{"compound": "Rb4HCl3", "space_group": "P4/mmm", "system": "ε_biax = -1% in the (100) plane", "method": "DFT-PBEsol", "lowest q = 0 optical phonon frequency ν_opt (minus sign if imaginary) [1/cm]": 26.47, "average electronic part of the relative permittivity": 2.516, "long-wavelength refractive index n∞ averaged over polarisation directions": 1.586}
{"compound": "W3PtS2Se6", "space_group": "P3m1", "method": "PBE+D3(BJ)", "cell volume per atom [Å³/atom]": 19.4}
{"compound": "In4N3Sb", "space_group": "P3m1", "system": "at a pressure of 2 GPa", "method": "DFT-r2SCAN", "N(E) within ~0.2 eV of EF [states/eV per atom]": 0.206}
{"compound": "molybdenum phosphide", "space_group": "P-6m2", "system": "(10-10) in-plane biaxial strain of +2%, no out-of-plane cell relaxation", "method": "DFT-PBE", "remark": "without LO-TO splitting", "highest phonon wavenumber at q = 0 (without LO–TO splitting) [1/cm]": 374, "observed": "unstrained MoP (P-6m2): highest zone-centre phonon = 409 cm⁻¹ (single crystal, Raman at room temperature)"}
{"compound": "Ca2Mg2OF6", "space_group": "Pmmn", "method": "DFT-PBEsol", "cell volume per atom [Å³/atom]": 12.3}
{"compound": "Sn2AsBr", "space_group": "Amm2", "method": "DFT (LDA)", "remark": "doubtful", "N(E) within ~0.2 eV of EF [states/eV per atom]": 0.195}
{"compound": "GaAlPAs", "space_group": "P3m1", "system": "+1% biaxial strain in the (0001) plane", "method": "DFT (LDA)", "reciprocal of the direction-averaged inverse hole effective mass [m_0]": 0.203, "strain-induced change in total energy [meV/atom]": 2.394, "⟨σ∥⟩ (tension positive) [GPa]": 1.824}
{"compound": "Fe4AsPCl2", "space_group": "P4mm", "method": "DFT (LDA)", "N(E) within ~0.4 eV of EF [states/eV per atom]": 0.686, "spin polarization near the Fermi level [%]": -13.17, "maximum local spin moment [μ_B]": 2.180}
{"compound": "NbWTe4", "system": "free-standing 2D crystal, uniaxially strained by +1% along a shortest lattice vector", "method": "DFT-PBEsol", "remark": "doubtful: the average over energy may be far from the value at the Fermi level itself, and can even change the other way", "N(E) within ~0.2 eV of EF [states/eV per atom]": 0.654}
{"compound": "MoO2", "system": "sheet", "method": "revPBE", "VBM depth below vacuum [eV]": 6.65}
{"compound": "CoPt2Cu2", "space_group": "R3m", "system": "+3% uniaxial strain along [11-20]", "method": "WC", "theoretical Eg [eV]": 0.00}
{"compound": "IrCoAl2", "space_group": "P4/mmm", "method": "DFT-PBEsol", "theoretical Eg [eV]": 0.00}
{"compound": "ordered MnS0.5Se0.5", "space_group": "P4mm", "method": "PBE+rVV10L", "theoretical Eg [eV]": 0.63}
{"compound": "CuGaSi", "space_group": "P4/nmm", "system": "ε_biax = -4.5% in the (001) plane", "method": "DFT (LDA)", "cell volume per atom [Å³/atom]": 14.9}
{"compound": "Ba2TiRuO6", "space_group": "Fm-3m", "method": "RPBE", "magnetization M [Bohr magnetons per atom]": 0.20}
{"compound": "HgZn2Te3", "space_group": "P63mc", "method": "DFT-PBEsol", "theoretical Eg [eV]": 0.26}
{"compound": "MnVO2S2", "space_group": "Pm", "system": "at 12 GPa", "method": "DFT-PBE", "magnetization M [Bohr magnetons per atom]": 0.37}
{"compound": "YScInN3", "space_group": "P-3m1", "system": "P-3m1 configuration, 0% heteroatomic pairs", "method": "LAK", "remark": "doubtful: it includes the strain energy of another functional's geometry", "total energy with respect to the P3m1-ordered phase [meV/atom]": -0.169}
{"compound": "GdZnTl", "space_group": "P63/mmc", "system": "ε_biax = +0.8% in the (0001) plane", "method": "PBE+U", "magnetization M [Bohr magnetons per atom]": 2.50}
{"compound": "ordered MoSe0.25Te1.75", "space_group": "P3m1", "system": "uniaxial [1-100] strain of +1%, laterally clamped", "method": "DFT-PBEsol", "effective mass of electrons [m_0]": 0.78}
{"compound": "CaMgCl4", "space_group": "C2/m", "system": "+2% uniaxial strain along [010]", "method": "r2SCAN0", "theoretical Eg [eV]": 7.53}
{"compound": "Hf2Zr2C3N", "space_group": "R3m", "method": "DFT (LDA)", "cell volume per atom [Å³/atom]": 12.1}
{"compound": "VWO4", "space_group": "I-4m2", "method": "vdW-DF-C09", "cell volume per atom [Å³/atom]": 10.2}
{"compound": "RuCo3Si8", "space_group": "C2/m", "system": "at a pressure of 6 GPa", "method": "DFT-PBEsol", "d_max from Co to its first coordination shell [Å]": 2.310, "volumetric strain [%]": -2.889}
{"compound": "Fe3Co2Pt", "space_group": "P-3m1", "method": "PET-OMat-S (machine-learned potential)", "lowest q = 0 optical phonon frequency ν_opt (minus sign if imaginary) [1/cm]": 110.2}
{"compound": "GaSBr", "system": "free-standing 2D crystal, isotropic in-plane strain of +0.5%", "method": "PBE0@PBE", "theoretical minimum direct band gap [eV]": 3.175}
{"compound": "TiMoC", "space_group": "P3m1", "method": "DFT-PBEsol", "theoretical Eg [eV]": 0.00}
{"compound": "ordered Ga0.5Al0.5As", "space_group": "Cm", "system": "ε_biax = +0.8% in the (100) plane", "method": "DFT-PBEsol", "d_max from Al to its first coordination shell [Å]": 2.471, "strain perpendicular to the (100) plane [%]": -0.361}
{"compound": "HgZn2Sn", "space_group": "F-43m", "method": "PET-OMat-S (machine-learned potential)", "remark": "without LO-TO splitting", "highest phonon wavenumber at q = 0 (without LO–TO splitting) [1/cm]": 74}
{"compound": "ordered WS0.5Se1.5", "space_group": "P3m1", "method": "r2SCAN+D3(BJ)", "ρ_calc [g cm⁻³]": 8.874, "mean nearest-neighbour (NN) spacing [Å]": 2.490}
{"compound": "magnesium germanium nitride", "space_group": "P3m1", "system": "uniaxial strain ε = +1.6% along [0001]", "method": "r2SCAN+D3(BJ)", "cell volume per atom [Å³/atom]": 12.0}
{"compound": "ordered WSe0.25Te1.75", "space_group": "Pm", "method": "rVV10", "E_f [eV/atom]": -0.02}